First-principles data

Calculations on LiBiO₃ (#148) with DFT (LDA) yield an effective mass of electrons of 0.35 m0.

Calculations on KYS₂ (#166) with PBE0 yield a theoretical minimum direct band gap of 4.816 eV.

With DFT (LDA), we obtain for SrZrN2 (R-3m) (-2.4% biaxial strain in the (0001) plane) a strain perpendicular to the (0001) plane of 1.107 %.

With DFT (LDA), we obtain for MgZnSn₂O₆ (#146) (remark: without LO-TO splitting) a highest Γ-point phonon frequency of 629 cm-1.

Calculations on In2ScAlN4 (Cm) with LAK yield a mean atomic volume of 14.3 Å^3/atom.

With DFT-PBEsol, we obtain for KSc₂CuO₄ (#12) (pressure: 4 GPa) a cell length a of 12.74 Å, a lattice parameter b of 3.184 Å, a calculated density of 4.195 g/cm^3, an average distance from each atom to its closest neighbor of 1.987 Å, a shortest Sc–neighbor distance in the first coordination shell of 1.974 Å and a volumetric strain of -4.823 %.

With DFT-PBEsol, we obtain for PbTe (#194) a calculated density of 6.699 g/cm^3, an average distance from each atom to its closest neighbor of 3.137 Å, a cell length a of 5.433 Å, a lattice constant c of 6.492 Å and a Pb-site bond length averaged over the 4 nearest neighbours of 3.164 Å. In experiments on PbTe (altaite, Fm-3m), the density is 8.16 g/cm³ (293 K).

Calculations on AlB₅Sb₆ (#6) with rev-vdW-DF2 yield an enthalpy of formation of 0.42 eV atom⁻¹.

With DFT-PBE, we obtain for CoAgCu₂ (#123) (pressure: 2.5 GPa) a cell length a of 2.654 Å, a lattice constant c of 7.389 Å, a calculated density of 9.380 g/cm^3, an average distance from each atom to its closest neighbor of 2.548 Å, a shortest Co–neighbor distance in the first coordination shell of 2.512 Å and a first-shell Co bond distance (max.) of 2.654 Å.

With PET-OMat-S (machine-learned potential), we obtain for tetragonal AgGaS₂ ((001) biaxial strain, ε = +2%) (remark: without LO-TO splitting) a highest Γ-point phonon frequency of 332 cm-1. Measurements on unstrained AgGaS2 (I-42d) find a highest zone-centre phonon of 368 cm⁻¹ (a transverse E mode).

Calculations on LiTiIr2 (Fm-3m) with DFT-PBEsol yield a mean atomic volume of 13.3 Å^3/atom.

With r2SCAN+D3(BJ), we obtain for LaTe₂ (#59) a DOS near E_F (about ±0.4 eV) of 0.164 states/eV per atom and an energy relative to the P4/nmm phase of -0.26 meV per atom.

With DFT-PBEsol, we obtain for SrTiO3 (P4mm) (remark: without LO-TO splitting) a highest Γ-point phonon frequency of 544 cm-1. As measured, SrTiO3 (cubic perovskite, Pm-3m) has a highest zone-centre phonon of 546 cm⁻¹ (earlier experimental reports).

Calculations on tetragonal BaNi₂As₂ ([001] axis strained uniaxially by -1%) with DFT-PBE yield a mean atomic volume of 20.4 Å^3/atom.

Calculations on V10Ga3Sn3 (P-62m) with DFT-PBE yield a cell length a of 7.596 Å and a lattice constant c of 5.054 Å.

Calculations on In₂GaAlN₄ (#8) ((001) biaxial strain, ε = -1%) with HSE06@PBE yield a theoretical minimum direct band gap of 1.740 eV.

Calculations on ZnCd₃Se₂Te₂ (#156) with SevenNet-0 (machine-learned potential) yield a Hill shear modulus of 11.43 GPa, a VRH Young's modulus of 31.27 GPa, an elastic constant C11 of 53.07 GPa, an elastic constant C12 of 33.15 GPa, an elastic constant C13 of 28.91 GPa and an elastic constant C33 of 68.78 GPa.

With PET-OMat-S (machine-learned potential), we obtain for CaMgAgN (#216) a mean atomic volume of 17.8 Å^3/atom.

With DFT (LDA), we obtain for Ce₃Ga (#221) (at the lattice parameters of Ce₃Al) an average distance from each atom to its closest neighbor of 3.192 Å and a Ga-site bond length averaged over the 12 nearest neighbours of 3.192 Å.

Calculations on MnFeCo₂Ni₄ (#25) ([100] axis strained uniaxially by +2%) with MACE-MPA-0 (machine-learned potential) yield a mean atomic volume of 11.4 Å^3/atom.

With DFT (LDA), we obtain for Cu₂ZrP₂ (#164) ([0001] axis strained uniaxially by +2.4%) a DOS near E_F (about ±0.2 eV) of 0.153 states/eV per atom, a strain energy of 5.300 meV per atom and a uniaxial stress (tension positive) of 4.709 GPa.

Calculations on Nb₃CS₂ (#164) (pressure: 12 GPa) with DFT-PBEsol yield a cell length a of 3.075 Å, a lattice constant c of 19.43 Å, a calculated density of 7.406 g/cm^3, an average distance from each atom to its closest neighbor of 2.348 Å, a shortest C–neighbor distance in the first coordination shell of 2.140 Å and a first-shell C bond distance (max.) of 2.196 Å.

Calculations on Si₂CGe (#160) with DFT-PBE yield a mean atomic volume of 15.5 Å^3/atom.

Calculations on Mg₃GeO₄ (#8) (pressure: 3 GPa) with rev-vdW-DF2 yield a cell length a of 4.251 Å, a lattice parameter b of 4.194 Å, a lattice constant c of 9.629 Å, a calculated density of 4.130 g/cm^3, an average distance from each atom to its closest neighbor of 2.009 Å and a shortest Mg–neighbor distance in the first coordination shell of 1.971 Å.